crystal; symmetry; case; method; remark; result; measured
KRbMg₂Bi₂; P4mm, no. 99; -; r2SCANh; -; theoretical smallest direct gap 1.284 eV; -
SrPt₂Al; R-3m, no. 166; -; r2SCAN; -; "resistivity times mean free path, ρλ (in the basal plane) 12.16 10⁻¹⁶ Ω m²; resistivity times mean free path, ρλ (along c) 35.73 10⁻¹⁶ Ω m²"; -
Ba₃Sc₂Cu₂O₅S₂; I4/mmm, no. 139; ε = -2.25% along [001], all other strain components zero; r2SCAN; -; static dielectric constant 20.5; -
Rb₂AgIrCl₆; P-3m1, no. 164; -; PBEsol; -; volume 27.8 Å³/atom; -
In₄NPSb₂; I-4, no. 82; -; r2SCAN50; -; volume 25.4 Å³/atom; -
CoPt₂Cu₃; Cmcm, no. 63; -; r2SCAN; doubtful; formation energy -0.06 eV/atom; -
ZrNb₂MoS₈; P3m1, no. 156; -; optPBE-vdW; -; net magnetic moment 0.00 μB/atom; -
Pt₃Au; Cmmm, no. 65; -; optB88-vdW; -; density of states within about 0.2 eV of the Fermi level 1.264 states/eV per atom; -
VFe₃; Pm-3m, no. 221; -; r2SCAN-L; doubtful; net magnetic moment 1.19 μB/atom; -
La₇In; Fm-3m, no. 225; -; WC; -; density of states within about 0.2 eV of the Fermi level 1.410 states/eV per atom; -
monoclinic Cu2SiS3; Cc; +3.6% shear strain between [010] and [100]; GLLB-SC; -; theoretical smallest direct gap 2.822 eV; unstrained Cu2SiS3 (Cc): band gap 2.56 eV (powder)
La₃AuS₆; P-1, no. 2; biaxial ε∥ = -1.2%, (001) plane; HSE06; -; volume 25.7 Å³/atom; -
Ag₂CuSiTe₄; I-42m, no. 121; -; PET-OMAD-S (machine-learned potential); -; lowest optical phonon at the zone centre (negative if imaginary) 41.31 cm⁻¹; -
SnVS₃Se; P3m1, no. 156; in the SnTaS₃Se lattice; PBEsol+DMFT; -; "largest lasting moment of a d shell in the paramagnet 1.100 μB; largest instantaneous moment of a d shell 1.975 μB; mass enhancement of the quasiparticles 2.017"; -
LaPtAs; I4₁md, no. 109; -; HSE03; -; lowest optical phonon at the zone centre (negative if imaginary) 43.97 cm⁻¹; -
SrY₂F₈; C2/m, no. 12; -0.5% [001] uniaxial strain; r2SCAN; without LO-TO splitting; highest zone-center phonon frequency 458 cm-1; -
YZrC₂; P4/mmm, no. 123; -; PBEsol; -; elastic Debye temperature 598.5 K; -
Ru₂PtNi; Cmmm, no. 65; -; MACE-MPA-0 (machine-learned potential); without LO-TO splitting; highest zone-center phonon frequency 198 cm-1; -
Ta2NbAl9; Fmmm; -; PBEsol+DMFT; -; "largest lasting moment of a d shell in the paramagnet 0.053 μB; largest instantaneous moment of a d shell 1.696 μB; mass enhancement of the quasiparticles 1.026"; -
Mo₂ZrCN₂; I4/mmm, no. 139; -; r2SCAN+SOC; -; density of states within about 0.4 eV of the Fermi level 0.485 states/eV per atom; -
SiBiS₃; P-31m, no. 162; -; rVV10; -; "hole mass (harmonic mean over directions) 0.588 m_e; shear modulus (Hill average) 12.65 GPa; Young's modulus (Hill average) 33.27 GPa; elastic constant C11 80.26 GPa; elastic constant C12 35.92 GPa"; -
VIr3; P63/mmc; -; r2SCAN; -; "lattice constant a 5.425 Å; lattice constant c 4.324 Å; density 18.91 g/cm³; mean distance to the nearest neighbour 2.665 Å; shortest distance from Ir to another atom 2.665 Å"; -
M-type lutetium tantalate; -; -; r2SCAN; without LO-TO splitting; highest zone-center phonon frequency 824 cm-1; -
Fr₂ScInI₆; Fm-3m, no. 225; -; HSE06; -; theoretical band gap 2.90 eV; -